Simulation summary

Task: estimate the PET-OMAD-S (machine-learned potential) result for MgHgZnTe3 (space group Imm2) (-1% uniaxial strain along [010]).
Answer: V/N 31.8 Å³ per atom

Task: estimate the PET-OMat-S (machine-learned potential) result for Mo3C2P (space group R32) (-1% biaxial strain in the (0001) plane).
Answer: V/N 11.7 Å³ per atom

Q: What does PBE+D3(BJ) give for CsH₂PO₄ (space group P2₁) (-0.8% (001) biaxial strain)?
A: The V/N is 14.8 Å³ per atom.
In the lab, unstrained CsH2PO4 (P21) shows a volume of 14.64 Å³/atom (diffraction).

Task: estimate the Stillinger-Weber (force field) result for Cd₆S₃Se₂Te (space group Cm).
Answer: V/N 27.2 Å³ per atom

Task: estimate the DFT (PBE) result for SrPbTi₂O₆ (strontium lead titanium oxide) (space group I4̄2m) (+2.25% (110) biaxial strain).
Answer: V/N 12.7 Å³ per atom

Task: estimate the PET-MAD-S 1.6 (machine-learned potential) result for Ga2PSb (space group R3m).
Answer: V/N 24.4 Å³ per atom

Q: What does r2SCAN meta-GGA give for CsCl-type MnPd (remark: not the ground state)?
A: The V/N is 15.1 Å³ per atom.
As measured, it has a volume of 15.63 Å³/atom (diffraction).

Q: What does DFT (PBE) give for ordered Mg₀.₅Cd₀.₅Co₂O₃ (space group P3m1) (+2.25% (0001) biaxial strain)?
A: The V/N is 12.9 Å³ per atom.